With PBE, we obtain for the (11-20) surface of In4As3Sb (space group P3m1) (4.4 Å film) a theoretical band gap of 1.7 eV. Calculations on a sheet of WTe2 with PBEsol yield a mean nearest-neighbor separation of 2.741 Å, a thickness t measured between outermost atomic centres of 4.194 Å and an average bond length from W to its 8 closest atoms of 2.776 Å. With PBE, we obtain for La2Co2AlAs (space group P4mm) an electronic density of states near the Fermi level (within about 0.4 eV) of 0.787 states/eV per atom, a spin polarisation in the vicinity of the Fermi level of 5.00 % and a highest spin magnetic moment among all atomic sites of 0.559 μ_B. With PBE, we obtain for NbMo3S8 (space group Pmm2) an electronic density of states near the Fermi level (within about 0.4 eV) of 0.237 states/eV per atom. Calculations on ferroelectric LiNbO3 with SevenNet-l3i5 (machine-learned potential) yield an average volume per atom of 11 Å³ per atom. Experimentally, it has a volume of 10.62 Å³/atom (293 K, diffraction). With PW91, we obtain for the (0001) surface of Au2Cu (space group P-3m1) (19.8 Å slab) a surface formation energy of 0.9 J/m². Calculations on a Sb_S center (site 1 of 2) in a sheet of ordered GeS0.5Se0.5 (with 25% antimony) with PBEsol (remark: doubtful) yield a total magnetic moment per cell of 0.334 μ_B and a highest spin magnetic moment among all atomic sites of 0.031 μ_B. With HSE03, we obtain for the (10-10) surface of 4H-SiC (space group P63mc) (5.3 Å film, hydrogen-capped) a theoretical direct band gap of 3.970 eV. When bulk SiC (3C, F-43m) is measured, the smallest direct gap is 6.0 eV (298 K). Calculations on a neutral Sb-on-Mg antisite (site 4 of 7) in Mg14SnSb (space group Amm2) (32-atom cell) with PBEsol (remark: doubtful) yield an electronic density of states near the Fermi level (within about 0.4 eV) of 0.410 states/eV per atom. With PBEsol, we obtain for a sheet of Pt4Te3SSe4 (remark: doubtful: the cell and its end members may not have kept one structure) an enthalpy of mixing from the two-dimensional end members PtSSe and PtTeSe of the same structure type of -2.242 meV per atom. With SevenNet-l3i5 (machine-learned potential), we obtain for a neutral Cu_i center in CdO (space group Fm-3m) (32-site supercell, μ_O at the O-rich limit) an energy of formation of 2.8 eV. With PBEsol, we obtain for the (11-20) surface of ZnGeN2 (space group R3m) (9.5 Å slab) a theoretical band gap of 0.3 eV. In the lab, bulk ZnGeN2 (Pna21) shows a band gap of 3.2 eV. With r2SCAN, we obtain for PbCdTe2 (space group R-3m) (remark: doubtful: the gap is so narrow that the bands may be crossed or inverted) a theoretical direct band gap of 1.276 eV. With BLYP, we obtain for Ga substituting for Si (site 4 of 9) in Sn5Si9 (space group Cm) (1 in 27) an electronic density of states near the Fermi level (within about 0.4 eV) of 0.087 states/eV per atom. With EAM (force field), we obtain for the (11-20) surface of CoPtCu (space group P3m1) (5.3 Å slab) a surface formation energy of 2.4 J/m². With PET-OMat-S (machine-learned potential), we obtain for PbSi4C5 (space group R3m) a Hill-averaged shear modulus GH of 132.8 GPa, a Young's modulus (Voigt–Reuss–Hill average) of 316.3 GPa, a c11 of 367.4 GPa, a c12 of 70.78 GPa, a c13 of 57.19 GPa and a c33 of 429.5 GPa. With PBE, we obtain for NaAlGe (space group P4/nmm) an electronic density of states near the Fermi level (within about 0.4 eV) of 0.155 states/eV per atom. Calculations on a Ga_Sn center in Mg2SnSe3 (space group Immm) (substitution level 1/5) with PBEsol yield a substitution energy E_sub of 0.1 eV. With r2SCAN, we obtain for the (11-20) surface of HfTaNbC3 (space group P3m1) (8.0 Å film) an electronic density of states near the Fermi level (within about 0.2 eV) of 0.328 states/eV per atom. Calculations on Hf substituting for Ti (site 1 of 3) in Ti5Al2C3 (space group R-3m) (1 in 20) with LDA yield an electronic density of states near the Fermi level (within about 0.4 eV) of 0.350 states/eV per atom. Calculations on the (010) surface of In3PAsSb (space group Cm) (8.7 Å film) with r2SCAN yield a mean nearest-neighbor separation of 2.602 Å, a distance between the top and bottom atomic planes of the slab of 7.501 Å and a shortest interatomic distance of 2.521 Å. With r2SCAN, we obtain for a Zn_Al center in ThRhAl (space group P-62m) (with 11.1% zinc) a lattice parameter a of 7.158 Å, a lattice parameter c of 4.159 Å, an average distance from the dopant site to its 6 nearest neighbors of 2.810 Å and a change in average atomic volume of -0.221 %. With r2SCAN, we obtain for a P_Se center (next to 3 Cd and 1 Mn) in CdMnSe2 (space group Cm) (substitution level 1/16) a substitution energy E_sub of 2.1 eV. With PBE, we obtain for WMoC (space group P21/c) a bulk modulus of 314 GPa. With r2SCAN, we obtain for the (0 0 1) surface of ordered W0.5Mo0.5 (space group Imma) (4.5 Å slab) a surface formation energy of 3.1 J/m². With SevenNet-0 (machine-learned potential), we obtain for a neutral Va_Ge center in Ge (space group P-3m1) (in-plane strain: +1.5% biaxial, plane: (0001), cell size: 36 atoms, μi = μi(pure element)) an energy of formation of 1.1 eV. Measurements on Ge (Fd-3m) find a vacancy formation energy of 192.9 kJ/mol. Calculations on the (11-20) surface of CsCd4P3 (space group R-3m) (4.3 Å slab) with r2SCAN yield a mean nearest-neighbor separation of 2.641 Å, a distance between the top and bottom atomic planes of the slab of 4.715 Å and a shortest interatomic distance of 2.434 Å. With r²SCAN+D3(BJ), we obtain for a free-standing 2D crystal of In3Se2S (space group Cm) (thickness of 2 layers) a theoretical band gap of 1.6 eV. Calculations on the (10-10) surface of hcp Ni (space group P63/mmc) (16.9 Å slab) with r2SCAN yield an electronic density of states near the Fermi level (within about 0.2 eV) of 1.519 states/eV per atom, a spin polarisation in the vicinity of the Fermi level of -80.18 % and a highest spin magnetic moment among all atomic sites of 0.896 μ_B. With PBE+D3, we obtain for the (11-20) surface of In3GaP4 (space group R3m) (4.1 Å film) a conduction band minimum below the vacuum level of 3.4 eV. With PET-MAD-S 1.6 (machine-learned potential), we obtain for a Pb_Al center in WOs2Al (space group Fm-3m) (substitution level 1/8) a substitution energy E_sub of 4.9 eV. With PBEsol, we obtain for ScZrCo4 (space group F-43m) an electronic density of states near the Fermi level (within about 0.4 eV) of 1.226 states/eV per atom.